{"compound": "WMoO6", "space_group": "Cmm2", "method": "SevenNet-l3i5 (machine-learned potential)", "volume [Å^3/atom]": 14.6}
{"compound": "CdZnTe2", "space_group": "P3m1", "method": "r2SCAN meta-GGA", "volume [Å^3/atom]": 31.9}
{"compound": "3C-barium ruthenate", "system": "under 6 GPa pressure", "measured": "BaRuO3 (R-3m) at ambient pressure: volume 13.78 Å³/atom (diffraction)", "method": "DFT (PBEsol)", "volume [Å^3/atom]": 12.2}
{"compound": "AuCuAl4", "space_group": "Cccm", "system": "+1.2% [100] uniaxial strain", "method": "DFT (PBE)", "volume [Å^3/atom]": 16.4}